DFT results

crystal; symmetry; method; remark; bulk elastic modulus [GPa]; observed
2H-GaAs; -; Tersoff (force field); -; 74; GaAs (F-43m): bulk modulus 75.5 GPa (300 K, adiabatic)
Au; Fm-3m; LDA; -; 211; bulk modulus 167 GPa (fcc, commercial purity)
Al5N3P2; R-3m; PET-OMat-S (machine-learned potential); -; 162; -
rock-salt CdTe; Fm-3m; PBE; -; 47; bulk modulus 68.7 GPa (6-coordinate, high-pressure phase)
t-Te; -; SevenNet-l3i5 (machine-learned potential); -; 25; bulk modulus 23.02 GPa (hexagonal)
Pb3Si; P63mc, #186; PET-OMat-S (machine-learned potential); -; 28; -
Fe2Co21B6; Fm-3m; MACE-MPA-0 (machine-learned potential); -; 227; -
BaZnAsF; P4/nmm, #129; PET-MAD-S 1.6+D3(BJ) (machine-learned potential); -; 53; bulk modulus 56 GPa (powder, synchrotron XRD in a diamond anvil cell to 17.5 GPa)
PtP2; C2/c, #15; PBEsol; doubtful; 143; -
R8 Ge; R-3; PET-OMAD-S (machine-learned potential); -; 58; Ge (diamond, Fd-3m): bulk modulus 75 GPa (300 K)
rocksalt InN; Fm-3m, #225; r2SCAN+SOC; -; 190; bulk modulus 163 GPa (rock-salt, high-pressure phase, zero-pressure value, energy-dispersive XRD)
Sn3SSeTe; P3m1, #156; LDA; -; 60; -
ZnPbCl6; R-3; MACE-MPA-0 (machine-learned potential); -; 19; -
SnSiGe2; P-4m2, #115; PBE; -; 57; -
In2AlP2As; P3m1, #156; PBE; -; 62; -
K2La2Sb2O; Imm2, #44; MACE-MPA-0 (machine-learned potential); -; 35; -